PET-MAD-S 1.6 (machine-learned potential) predicts that ordered In<sub>0.5</sub>Al<sub>0.5</sub>P<sub>0.5</sub>As<sub>0.5</sub> [P3m1] ((0001) in-plane biaxial strain of +2.4%) has a mean lattice thermal conductivity at 300 K of 32.42 W/(m K), a lattice thermal conductivity across the c axis at 300 K of 35.36 W/(m K), a lattice thermal conductivity along the c axis at 300 K of 26.53 W/(m K) and a mean lattice thermal conductivity at 300 K with a single isotope of each element of 32.49 W/(m K). Measurements on unstrained BN (cubic, F-43m) find a thermal conductivity of 760 W/(m K) (300 K), a thermal conductivity of 6 W/(cm K) (polycrystal) and a thermal conductivity of 740 W/(m K) (296 K). PET-OMat-S+D3(BJ) (machine-learned potential) gives cubic BN ((001) in-plane biaxial strain of -1.5%) a mean lattice thermal conductivity at 300 K of 901.4 W/(m K), a lattice thermal conductivity across the c axis at 300 K of 885.1 W/(m K), a lattice thermal conductivity along the c axis at 300 K of 933.9 W/(m K) and a mean lattice thermal conductivity at 300 K with a single isotope of each element of 1827 W/(m K). PET-MAD-S 1.6 (machine-learned potential) predicts that Al<sub>2</sub>BAs<sub>3</sub> [I-4m2] has a mean lattice thermal conductivity at 300 K of 59.56 W/(m K), a lattice thermal conductivity across the c axis at 300 K of 66.90 W/(m K) and a mean lattice thermal conductivity at 300 K with a single isotope of each element of 60.08 W/(m K). Experimentally, CaZn2P2 (P-3m1) has a thermal conductivity of 3.3 W/(m K) (295 K, experimental lattice thermal conductivity). PET-MAD-S 1.6 (machine-learned potential) predicts that CaZn<sub>2</sub>P<sub>2</sub> [P-3m1] has a mean lattice thermal conductivity at 300 K of 6.421 W/(m K), a lattice thermal conductivity across the c axis at 300 K of 7.040 W/(m K), a lattice thermal conductivity along the c axis at 300 K of 5.184 W/(m K) and a mean lattice thermal conductivity at 300 K with a single isotope of each element of 6.676 W/(m K). Measurements on unstrained SiO2 (amorphous, fused quartz) find a thermal conductivity of 1.38 W/(m K) (300 K). Measurements on unstrained SiO2 (low quartz, P3121) find a thermal conductivity of 10 W/(m K) (single crystal, along c, 298 K). Measurements on unstrained SiO2 (α-quartz, P3121) find a thermal conductivity of 0.0621 W/(cm K) (single crystal, in the basal plane, 300 K). DFT-PBEsol gives β-cristobalite SiO2 [I-42d] (-1% biaxial strain in the (001) plane) (remark: doubtful) a mean lattice thermal conductivity at 300 K of 12.02 W/(m K), a lattice thermal conductivity across the c axis at 300 K of 12.43 W/(m K), a lattice thermal conductivity along the c axis at 300 K of 11.20 W/(m K) and a mean lattice thermal conductivity at 300 K with a single isotope of each element of 12.04 W/(m K). When BP (F-43m) is measured, the thermal conductivity is 540 W/(m K). PET-OMat-S (machine-learned potential) gives c-BP a mean lattice thermal conductivity at 300 K of 416.8 W/(m K) and a mean lattice thermal conductivity at 300 K with a single isotope of each element of 465.6 W/(m K). PET-OMat-S (machine-learned potential) gives NaInO2 [R-3m] a mean lattice thermal conductivity at 300 K of 8.017 W/(m K), a lattice thermal conductivity across the c axis at 300 K of 10.25 W/(m K), a lattice thermal conductivity along the c axis at 300 K of 3.557 W/(m K) and a mean lattice thermal conductivity at 300 K with a single isotope of each element of 8.024 W/(m K). When unstrained SiC (β (3C), F-43m) is measured, the thermal conductivity is 490 W/(m K) (single crystal, 300 K). When unstrained SiC (β, F-43m) is measured, the thermal conductivity is 4.9 W/(cm K). PET-MAD-S 1.6 (machine-learned potential) gives 3C-SiC ((001) in-plane biaxial strain of +0.5%) a mean lattice thermal conductivity at 300 K of 463.2 W/(m K), a lattice thermal conductivity across the c axis at 300 K of 465.1 W/(m K), a lattice thermal conductivity along the c axis at 300 K of 459.5 W/(m K) and a mean lattice thermal conductivity at 300 K with a single isotope of each element of 524.3 W/(m K). PET-OMat-S (machine-learned potential) gives KZnAs [P6<sub>3</sub>/mmc] a mean lattice thermal conductivity at 300 K of 3.394 W/(m K), a lattice thermal conductivity across the c axis at 300 K of 4.429 W/(m K), a lattice thermal conductivity along the c axis at 300 K of 1.323 W/(m K) and a mean lattice thermal conductivity at 300 K with a single isotope of each element of 3.453 W/(m K). PET-OMat-S (machine-learned potential) gives SrCd<sub>2</sub>As<sub>2</sub> [P-3m1] a mean lattice thermal conductivity at 300 K of 2.120 W/(m K), a lattice thermal conductivity across the c axis at 300 K of 2.318 W/(m K), a lattice thermal conductivity along the c axis at 300 K of 1.723 W/(m K) and a mean lattice thermal conductivity at 300 K with a single isotope of each element of 2.132 W/(m K). DFT-PBEsol gives CaMg3O4 [Pm-3m] a mean lattice thermal conductivity at 300 K of 13.89 W/(m K) and a mean lattice thermal conductivity at 300 K with a single isotope of each element of 14.07 W/(m K). PET-OMAD-S (machine-learned potential) predicts that Na<sub>2</sub>O [Fm-3m] (at 10 GPa) has a mean lattice thermal conductivity at 300 K of 20.13 W/(m K) and a mean lattice thermal conductivity at 300 K with a single isotope of each element of 20.13 W/(m K). When unstrained BAs (F-43m) is measured, the thermal conductivity is 1000 W/(m K). When unstrained BAs (zincblende, F-43m) is measured, the thermal conductivity is 1260 W/(m K) (single crystal, 298 K, isotopically pure 10B, highest of many spots, time-domain thermoreflectance). PET-OMat-S (machine-learned potential) gives cubic BAs [F-43m] ((001) in-plane biaxial strain of +3%) a mean lattice thermal conductivity at 300 K of 890.4 W/(m K), a lattice thermal conductivity across the c axis at 300 K of 908.1 W/(m K), a lattice thermal conductivity along the c axis at 300 K of 854.9 W/(m K) and a mean lattice thermal conductivity at 300 K with a single isotope of each element of 999.8 W/(m K). When C (Fd-3m) is measured, the thermal conductivity is 2000 W/(m K) (diamond, type I). DFT-PBEsol predicts that C [Fd-3m] has a mean lattice thermal conductivity at 300 K of 2351 W/(m K) and a mean lattice thermal conductivity at 300 K with a single isotope of each element of 3238 W/(m K). PET-MAD-S 1.6 (machine-learned potential) predicts that BeTe [F-43m] ((110) in-plane biaxial strain of +2.4%) has a mean lattice thermal conductivity at 300 K of 53.87 W/(m K) and a mean lattice thermal conductivity at 300 K with a single isotope of each element of 76.02 W/(m K). PET-OMAD-S (machine-learned potential) predicts that GaAl<sub>2</sub>N<sub>3</sub> [I-4m2] has a mean lattice thermal conductivity at 300 K of 110.0 W/(m K), a lattice thermal conductivity across the c axis at 300 K of 129.2 W/(m K) and a mean lattice thermal conductivity at 300 K with a single isotope of each element of 115.1 W/(m K). PET-MAD-S 1.6 (machine-learned potential) gives GeC [R-3m] a mean lattice thermal conductivity at 300 K of 103.5 W/(m K), a lattice thermal conductivity across the c axis at 300 K of 119.2 W/(m K), a lattice thermal conductivity along the c axis at 300 K of 72.30 W/(m K) and a mean lattice thermal conductivity at 300 K with a single isotope of each element of 177.6 W/(m K). Experimentally, unstrained CaMg2Sb2 (P-3m1) has a thermal conductivity of 4.55 W/(m K) (polycrystal, 295 K, laser flash). PET-OMat-S (machine-learned potential) predicts that CaMg2Sb2 [P-3m1] (-1.5% biaxial strain in the (0001) plane) has a mean lattice thermal conductivity at 300 K of 4.627 W/(m K), a lattice thermal conductivity across the c axis at 300 K of 4.584 W/(m K), a lattice thermal conductivity along the c axis at 300 K of 4.711 W/(m K) and a mean lattice thermal conductivity at 300 K with a single isotope of each element of 4.674 W/(m K). PET-OMat-S (machine-learned potential) predicts that O3-NaRhO<sub>2</sub> [R-3m] has a mean lattice thermal conductivity at 300 K of 30.76 W/(m K), a lattice thermal conductivity across the c axis at 300 K of 42.64 W/(m K), a lattice thermal conductivity along the c axis at 300 K of 6.984 W/(m K) and a mean lattice thermal conductivity at 300 K with a single isotope of each element of 30.79 W/(m K). PET-OMAD-S (machine-learned potential) gives cubic K<sub>2</sub>SiF<sub>6</sub> [Fm-3m] (at 6 GPa) a mean lattice thermal conductivity at 300 K of 2.760 W/(m K) and a mean lattice thermal conductivity at 300 K with a single isotope of each element of 2.771 W/(m K). PET-OMat-S (machine-learned potential) gives ordered Cd<sub>0.5</sub>Mg<sub>0.5</sub>S<sub>0.5</sub>Se<sub>0.5</sub> [P3m1] a mean lattice thermal conductivity at 300 K of 9.635 W/(m K), a lattice thermal conductivity across the c axis at 300 K of 10.00 W/(m K), a lattice thermal conductivity along the c axis at 300 K of 8.903 W/(m K) and a mean lattice thermal conductivity at 300 K with a single isotope of each element of 9.943 W/(m K). When LiF (Fm-3m) is measured, the thermal conductivity is 11.3 W/(m K) (300 K). DFT-PBEsol predicts that griceite (LiF) has a mean lattice thermal conductivity at 300 K of 12.57 W/(m K) and a mean lattice thermal conductivity at 300 K with a single isotope of each element of 12.65 W/(m K). In the lab, unstrained CaF2 (Fm-3m) shows a thermal conductivity of 10 W/(m K) (295 K) and a thermal conductivity of 9.7 W/(m K) (295 K, two-strip method). In the lab, unstrained CaF2 (fluorite, Fm-3m) shows a thermal conductivity of 10 W/(m K) (273 K). PET-OMat-S (machine-learned potential) predicts that CaF2 [Fm-3m] (+2% biaxial strain in the (111) plane) has a mean lattice thermal conductivity at 300 K of 4.933 W/(m K), a lattice thermal conductivity across the c axis at 300 K of 4.631 W/(m K), a lattice thermal conductivity along the c axis at 300 K of 5.539 W/(m K) and a mean lattice thermal conductivity at 300 K with a single isotope of each element of 4.945 W/(m K). PET-OMat-S+D3(BJ) (machine-learned potential) gives AlInN2 [R-3m] a mean lattice thermal conductivity at 300 K of 8.391 W/(m K), a lattice thermal conductivity across the c axis at 300 K of 8.999 W/(m K), a lattice thermal conductivity along the c axis at 300 K of 7.177 W/(m K) and a mean lattice thermal conductivity at 300 K with a single isotope of each element of 8.398 W/(m K).